crystal & space group & system & experimental value & method & calculated smallest direct gap [eV] \\
\hline
SrCa3Zn2P4 & No. 38 & - & - & PBE0@PBE & 1.883 \\
BeZn3S4 & No. 156 & - & - & DFT-PBEsol & 2.573 \\
BaClI & No. 216 & - & - & GW (G0W0@LDA) & 6.516 \\
SrGeS2 & No. 26 & - & - & DFT-PBE & 0.983 \\
zinc-blende Si0.5Ge0.5 & No. 216 & +0.75% (001) biaxial strain & - & GFN1-xTB (tight binding) & 1.839 \\
SiO2 & No. 122 & under 8 GPa pressure & SiO2 (P42/mnm) at ambient pressure: optical gap 8.75 eV (single crystal, 290 K, optical absorption threshold) & HSE06@PBE & 8.593 \\
ordered Sn0.5Si0.5O2 & No. 4 & +1% (010) biaxial strain & - & HSE06@PBE & 4.362 \\
PbCdS2 & No. 156 & in the PbCdSe2 lattice & - & DFT-r2SCAN & 1.865 \\